At the r2SCAN level, TiNiGe in Pnma shows a formation energy of -0.7 eV/atom.

At the r²SCAN+U level, LiFe<sub>2</sub>AsO<sub>6</sub> in No. 31 shows a largest atomic moment of 3.93 μB, a magnetisation of 0.00 T and a lead of parallel spins over the best other order of -119 meV per magnetic atom.

Experimentally, CoO(OH) (P63/mmc) has a volume of 7.77 Å³/atom (diffraction). At the r²SCAN+rVV10 level, CoO(OH) in P63mc shows a volume of 8 Å³/atom.

At the r²SCAN+rVV10 level, Tl<sub>2</sub>ZnBr<sub>4</sub> in No. 227 shows a bulk modulus of 25 GPa.

According to PBE, LiLa<sub>2</sub>DyS<sub>5</sub> in No. 36 has an energy above competing phases of 32 meV/atom.

According to r²SCAN+rVV10, BiHgO<sub>2</sub>I in No. 62 has a density of 7.69 g/cm³ and a cohesive energy of 2.89 eV/atom.

According to PBE, NaMn2Br6 in C2/m has a largest atomic moment of 3.97 μB, a magnetisation of 0.00 T and a lead of parallel spins over the best other order of -11 meV per magnetic atom.

At the r²SCAN+U level, KFeCrO4 in Cc shows a largest atomic moment of 3.69 μB, a magnetisation of 0.31 T and a lead of parallel spins over the best other order of -181 meV per magnetic atom.